Calculated properties

In experiments on OsS2 (Pa-3), the optical gap is 2.0 eV (pyrite, polycrystal).
Task: estimate the PW91 result for pyrite-type OsS₂ (No. 205).
Answer: theoretical band gap 0.0 eV

Q: What does PBEsol+D3(BJ) give for a C atom occupying a N lattice site (C_N) (site 4 of 8) in In₃Ga₄AlN₈ (No. 6) (12.5% C doping) (remark: doubtful)?
A: The net spin moment of the cell is 0.184 μB and the largest spin moment on one atom is 0.055 μB.

Q: What does LDA give for a Cd atom occupying an Al lattice site (Cd_Al) in khatyrkite (Al₂Cu) (site fraction 1/16)?
A: The density of states within about 0.4 eV of the Fermi level is 0.362 states/eV per atom.

Task: estimate the LDA result for WSiC₂ (No. 156).
Answer: density of states within about 0.4 eV of the Fermi level 0.297 states/eV per atom

Task: estimate the PBEsol result for a thin (111)-oriented layer of TiPt₃ (thickness ~9 Å, Ni replacing the outermost Pt atoms).
Answer: work function 4.7 eV

Task: estimate the MACE-MPA-0 (machine-learned potential) result for the (001) surface of SrCuO2 (Cmcm) (8.0 Å film).
Answer: surface energy 0.8 J/m²

Q: What does PET-OMat-S+D3(BJ) (machine-learned potential) give for GaAlP₂ (No. 160)?
A: The volume is 20 Å³ per atom.

In experiments on Cu (Fm-3m), the volume is 11.81 Å³/atom (diffraction).
Q: What does r2SCAN give for hcp Cu?
A: The volume is 11 Å³ per atom.

Task: estimate the PBE result for MgPb₄SnS₆(110) (No. 10) (3.6 Å thick).
Answer: ionization potential 3.8 eV

Q: What does vdW-DF-C09 give for the (11-20) surface of CoNiAs2 (P-3m1) (5.4 Å film)?
A: The density of states within about 0.2 eV of the Fermi level is 0.804 states/eV per atom.

Task: estimate the PBEsol result for the (010) surface of V2HfTa2C5 (Imm2) (6.6 Å film).
Answer: density of states within about 0.2 eV of the Fermi level 0.418 states/eV per atom

Q: What does RPBE give for a neutral Si antisite on the Ge site (Si_Ge) (site 5 of 9) in Ge₉Si (No. 8) (Si-rich limit, 30-atom supercell) (remark: doubtful: it includes the strain energy of another functional's geometry)?
A: The defect formation energy is 0.0 eV.

Q: What does r2SCAN+rVV10 give for Yb4Se3S (Pm-3m) (remark: doubtful: it includes the strain energy of another functional's geometry)?
A: The energy of mixing from YbSe and YbS in the Fm-3m structure is 13.85 meV/atom.

Q: What does PBE give for the (010) surface of SnPbSTe (Cm) (4.4 Å film)?
A: The ionization potential is 4.7 eV.

Task: estimate the r2SCAN result for Nb6BiSb (Pm-3).
Answer: bulk modulus 174 GPa

Task: estimate the PBEsol result for the (010) surface of Mg5ZnO6 (Cmmm) (12.7 Å film).
Answer: ionization potential 4.4 eV